Computed values

According to r²SCAN, strontium pyrotantalate (Sr₂Ta₂O₇) in Fd3̄m has a net spin moment of 0.00 μB/atom.
At the r²SCAN level, the (100) facet of W₄Sr₇O₁₉ in C2/m shows a VBM depth below vacuum of 6.20 eV.
According to HSE06, HfK₂O₃ in P6₃/mcm has a calculated Eg of 5.77 eV.
At the HSE06 level, Zr3WN6 in Cmc21 shows a calculated smallest direct band-gap energy Eg,dir of 2.94 eV.
At the r²SCAN level, double perovskite UMgSr₂O₆ shows a ρ of 6.42 g/cc and a cohesive energy Ec of 6.09 eV per atom.
At the r²SCAN level, a dilute Fe solute in Ti5Si4 in Pnma shows a ΔH_sol(Fe on Ti site) of 0.09 eV, a heat of solution of iron on the titanium sublattice at the solubility limit of 0.45 eV and a volume change per Fe atom substituting for Ti of -6.6 Å³.
According to rev-vdW-DF2, TbSeI in Pmmn has a ρ of 5.76 g/cc and a formation energy ΔEcp relative to the most competing phases of 12 meV atom⁻¹.
According to r²SCAN, Sc2Rh5Sn in Pbam has an average vacancy-set energy of 1.97 eV.
According to r²SCAN, the (132) facet of Ga₅Rh₆Cr in Cmmm has a surface energy of 1.61 J m⁻².
According to r²SCAN, Ti₃ScO in Pm3̄m has a mean atomic volume of 15.2 Å³/atom.
According to r²SCAN, IrTaSi in Pnma has a net spin moment of 0.00 μB/atom.
At the r²SCAN level, Sc3Pd4 in R-3 shows a ρ of 7.63 g/cc, a formation energy ΔEcp relative to the most competing phases of -5 meV atom⁻¹, a cohesive energy Ec of 4.99 eV per atom and a density of states at the Fermi level of 0.48 per eV per atom.
At the r2SCAN+rVV10 level, SnGd₃O in Pm3̄m shows a mean atomic volume of 22.3 Å³/atom.
According to r2SCAN+rVV10, Pm2TlTe in Cmcm (remark: 4f moments left out) has a net spin moment of 0.00 μB/atom.
According to r²SCAN, the (101̄4) facet of CaSrO₂ in R3̄m has a surface energy of 0.67 J m⁻².
At the r2SCAN+rVV10 level, the (210) facet of rock salt tin arsenide in Fm3̄m shows a surface energy of 0.70 J m⁻².
At the r²SCAN level, ScWP₃O₁₂ in R3̄ shows a G of 41 GPa and an elastic modulus (E) of 98 GPa.
At the r²SCAN level, Hf3Zr2Al2Si2 in P21/c shows a ΔEf of -0.66 eV per atom.
At the HSE06 with spin-orbit coupling level, ScAsTe in Pnma shows a ΔEg (smallest vertical gap minus band gap, HSE06 with SOC) of 0.07 eV and an Eg(HSE06) − Eg(HSE06+SOC) of 0.04 eV.
According to r²SCAN, the (130) surface of Zr6O in P2221 has a surface energy of 1.88 J m⁻².
At the r²SCAN level, SnHgAg₂Te₂S₂ in C2 shows a calculated Eg of 0.31 eV.
As measured, V2O5 (Pmmn) has a density of 3.36 g/cm³ (orthorhombic) and a cohesive energy of 5.6292 eV per atom (0 K). At the r²SCAN level, alpha-vanadium(V) oxide in Pmmn shows a ρ of 3.39 g/cc, a formation energy ΔEcp relative to the most competing phases of 12 meV atom⁻¹ and a cohesive energy Ec of 5.83 eV per atom.
According to r2SCAN+rVV10, the (130) facet of CaIrO3-type magnesium metagermanate has a VBM depth below vacuum of 5.50 eV.
At the HSE06 level, FeSbTe in P2₁/c shows a calculated smallest direct band-gap energy Eg,dir of 1.06 eV and a calculated Eg (with SOC) of 0.74 eV.
At the the study of a defect in DD-RSH-CAM (with r2SCAN+rVV10's lattice and size correction) level, interstitial F (Fᵢ) in 1T-tin disulfide shows a DD-RSH-CAM donor ionization energy of 0.49 eV, a DD-RSH-CAM acceptor transition level of the defect relative to the valence band maximum of 2.29 eV and a deepest defect level from the nearest band edge (DD-RSH-CAM) of 1.11 eV.
According to r²SCAN, ZrSc₅N₄ in Cm has a mean atomic volume of 14.1 Å³/atom.
At the r²SCAN level, Ba₂₄Te₁₅SeO₇₂ in P3m1 shows a ΔEf of -2.16 eV per atom.
According to r²SCAN, VAlY₂O₆ in P2₁/c (remark: the magnetic order is undecided) has a highest magnetic moment on any atom of 1.49 μB, a μ_0M_s of 0.22 T and a ferromagnetic stabilization energy relative to the lowest competing magnetic order of -1 meV per magnetic atom.
According to r2SCAN+rVV10, the (11-26) surface of CdIn2Ga2P4Se in R3m has a surface energy of 0.89 J m⁻².
As measured, CuLa2S4 (P21/c) has a volume of 21.90 Å³/atom (diffraction). At the r²SCAN level, CuLa₂S₄ in P2₁/c shows a mean atomic volume of 22.1 Å³/atom.
At the r²SCAN level, In₂₁Pd₁₀Ho₄ in C2/m shows a ρ of 9.40 g/cc, a formation energy ΔEcp relative to the most competing phases of 8 meV atom⁻¹ and a density of states at the Fermi level of 0.30 per eV per atom.
At the r²SCAN level, AuNiSb₄ in P2₁/c shows a ρ of 9.02 g/cc, a formation energy ΔEcp relative to the most competing phases of 11 meV atom⁻¹, a cohesive energy Ec of 3.16 eV per atom and a density of states at the Fermi level of 0.49 per eV per atom.